Computed values

DD-RSH-CAM with spin-orbit coupling predicts that KZnP [P63/mmc] has a calculated excess of the least direct gap over the band gap by DD-RSH-CAM of 0.00 eV.

r²SCAN gives SrPtF6 [R-3] a volume of 15.7 Å³ per atom.

r²SCAN gives Sc2RhIr4AlB2 [P4/mbm] a net moment of 0.00 μB per atom.

GGA-PBE predicts that CaTaN2 [R-3m] has a volume of 12.2 Å³ per atom.

LAK predicts that K2SrP6 [P6/mmm] has an energy of formation of -0.66 eV per atom.

r²SCAN gives Nb2Co7Pt11 [P4/mmm] an energy of formation of -0.33 eV per atom.

vdW-DF-cx predicts that Tl3Sb2O4F [Cm] has an energy of formation of -1.20 eV per atom.

PBE0 predicts that Fe2O(PO4) [I41md] has a largest atomic moment of 3.81 μB, a magnetisation of 0.00 T and a lead of parallel spins over the best other order of -51 meV per magnetic atom. When Fe2O(PO4) (Pnma) is measured, the ordered moment is 4.22 μB (for Fe, the larger of two iron sites, at 12.1 K).